Simulation summary

* TaInS₂ (space group P6̄m2): PBEsol mean density of states in a window of roughly ±0.2 eV centred on EF 0.320 states/eV per atom, average band velocity magnitude at EF 5.044 10⁵ m/s, Drude ħω_p (rms average over x, y and z) 3.502 eV, Drude plasma frequency for light polarized in the basal plane 3.741 eV, ωp ∥ c 2.967 eV, directionally averaged resistivity–mean free path product 23.10 10⁻¹⁶ Ω m²
* BaTiAs₂O₈ (space group C2/m): HSE06 calculated lowest direct bandgap 4.375 eV
* Nd₂BiO₂ (space group I4/mmm): r2SCAN calculated electronic band gap 0.00 eV
* MgCu₂SiS₄ (space group I4̄2m), +0.75% equibiaxial strain in (001): PET-OMat-S (machine-learned potential) strain energy Es 0.628 meV atom⁻¹, avg. in-plane stress (+ = tension) 0.713 GPa
* SrPbTeO₆ (space group P312): r2SCAN+rVV10 formation energy per atom -1.70 eV atom⁻¹
* InGa₂Al₃P₆ (space group P3m1): r2SCAN reciprocal of the direction-averaged inverse hole effective mass 0.394 m0
* Ba6SrCa2Zn3 (space group Cmm2), +3% biaxial strain in the (001) plane: r2SCAN longest Ca bond length in the first coordination shell 3.359 Å, strain perpendicular to the (001) plane -2.131 %
* stannite-type Cu₂MnGeSe₄: r2SCAN largest local magnetic moment (spin contribution) 4.406 Bohr magnetons
* LuHf₂NbO₈ (space group I4̄): r2SCAN+rVV10 formation energy per atom -3.63 eV atom⁻¹
* Ti₄Ga₃ (space group P6/mmm): PET-MAD-S 1.6 (machine-learned potential) formation energy per atom -0.44 eV atom⁻¹
* Hf₃VCN₃ (space group Pmmm): r2SCAN (remark: doubtful) net magnetic moment μ 0.29 μ_B/atom
* HfCuNiAl (space group F4̄3m): SevenNet-l3i5 (machine-learned potential) formation energy per atom -0.50 eV atom⁻¹
* Mg2Ta2O7 (space group C2/m): optB86b-vdW+U calculated electronic band gap 3.79 eV
* rocksalt TiC, uniaxially strained by +1.5% along [110]: PBEsol lowest ω_opt(Γ) (< 0 if imaginary) 516.5 cm-1
* ordered InP₀.₄As₀.₆ (space group Cm), under 3 GPa pressure: HSE06 calculated electronic band gap 1.02 eV; vs lab value: InP0.4As0.6 (alloy, F-43m): band gap = 0.79 eV (film, 77 K, photoluminescence)
* WMnFeAl (space group F4̄3m), +1% equibiaxial strain in (001): HSE06 lowest ω_opt(Γ) (< 0 if imaginary) 177.0 cm-1